At the hybrid DFT (HSE06) level, monoclinic VRh (No. 10) shows a bulk modulus B of 262 GPa.
According to DD-r2SCANH, tetragonal Ga₂Se₅ (No. 87) has a calculated band gap of 2.42 eV.
According to DFT (PBEsol), monoclinic IrSnTe (No. 14) (-3% biaxial strain in the (001) plane) has a cell volume per atom of 21.4 A^3/atom.
At the r2SCAN+D3(BJ) level, rhombohedral SrAu₄P₂ (No. 166) shows an E_f of -0.31 eV atom⁻¹.
According to MACE-MPA-0 (machine-learned potential), orthorhombic Na₂TaNbO₆ (No. 44) has a frequency of the lowest Γ-point optical mode (negative values denote imaginary frequencies) of -110.9 cm^-1.
According to DFT-LDA, hexagonal AlB₂ (No. 191) (+2.4% uniaxial strain along [11-20]) has a frequency of the lowest Γ-point optical mode (negative values denote imaginary frequencies) of 272.7 cm^-1.
At the hybrid DFT (HSE06) level, rhombohedral SrClBr (No. 166) shows a calculated lowest direct bandgap of 6.188 eV.
At the DFT (PBEsol) level, tetragonal Ba₂ScO₃F (No. 129) shows an elastic constant C13 of 61.29 GPa, an elastic constant C33 of 135.9 GPa, an elastic constant C44 of 33.37 GPa, a polycrystalline Poisson's ratio ν (Hill average) of 0.299, a polycrystalline longitudinal sound velocity of 5.173 km/s and a speed of sound (shear waves, polycrystal) of 2.770 km/s.
At the DFT (PBEsol) level, rhombohedral MgLu₂SiO₆ (No. 148) shows a Hill shear modulus of 75.22 GPa, a Young's modulus (Voigt–Reuss–Hill average) of 194.2 GPa, an elastic constant C11 of 318.8 GPa, an elastic constant C12 of 125.1 GPa, an elastic constant C13 of 54.39 GPa and an elastic constant C33 of 296.8 GPa.
According to hybrid DFT (HSE06), orthorhombic ordered Zn₀.₅Hg₀.₅Te (No. 31) (at 1 GPa) has a calculated lowest direct bandgap of 0.939 eV.
At the hybrid DFT (HSE06) level, TaNbAu10 (C2/m) shows a calculated band gap of 0.00 eV.
According to DFT-LDA, monoclinic CsH₂As (No. 5) has a directionally averaged hole effective mass (harmonic mean) of 0.532 m_0, a Hill shear modulus of 12.18 GPa, a Young's modulus (Voigt–Reuss–Hill average) of 30.13 GPa, a polycrystalline Poisson's ratio ν (Hill average) of 0.237 and a polycrystalline longitudinal sound velocity of 2.875 km/s.
According to MS0, orthorhombic ordered NbAs₀.₁₂₅P₀.₈₇₅ (No. 35) has a cell volume per atom of 16.0 A^3/atom.
According to PBEsol+DMFT, V2CGe (P63/mmc) has a maximum PM-phase persistent d-shell moment of 0.142 μB, an instantaneous d-shell moment (maximum over sites) of 1.789 μB and a mass enhancement m*/m of 1.196.
According to N12, Cs2CaCdBi2 (P-4m2) has an E_f of -0.43 eV atom⁻¹.
At the SG4 level, TiVGe (P4/nmm) shows an E_f of -0.67 eV atom⁻¹.
At the DFT-LDA level, HfGa7 (Fm-3m) shows a calculated band gap of 0.00 eV.
According to rev-vdW-DF2, ilmenite-type MgGeO₃ (No. 148) (+3% biaxial strain in the (10-10) plane) has a calculated lowest direct bandgap of 3.852 eV. As measured, unstrained MgGeO3 (Pbca) has an optical gap of 5.68 eV (polycrystal, 295 K, diffuse reflectance).
According to DFT (r2SCAN), monoclinic Cs₄Si₂AsP₃ (No. 8) has a cell volume per atom of 34.1 A^3/atom.
According to N12, ZnGeN2 (I-42d) has an elastic constant C13 of 143.7 GPa, an elastic constant C33 of 257.3 GPa, an elastic constant C44 of 148.8 GPa, a polycrystalline Poisson's ratio ν (Hill average) of 0.261, a polycrystalline longitudinal sound velocity of 7.188 km/s and a speed of sound (shear waves, polycrystal) of 4.088 km/s.
At the PBE0 level, β-Ga2O3 (C2/m) shows a calculated lowest direct bandgap of 4.911 eV. In the lab, Ga2O3 (C2/m) shows a smallest direct gap of 4.9 eV (β, ARPES).
At the SG4 level, trigonal In₂GaAsSb₂ (No. 156) (+1.5% biaxial strain in the (0001) plane) (remark: without LO-TO splitting) shows a highest phonon wavenumber at q = 0 (without LO–TO splitting) of 209 cm^-1.
According to hybrid DFT (HSE06), FeGe2 (I4/mcm) (remark: doubtful) has a cell volume per atom of 15.0 A^3/atom.
According to DFT (PBEsol), monoclinic BaCaAg₂AsP (No. 12) (remark: without LO-TO splitting) has a highest phonon wavenumber at q = 0 (without LO–TO splitting) of 274 cm^-1.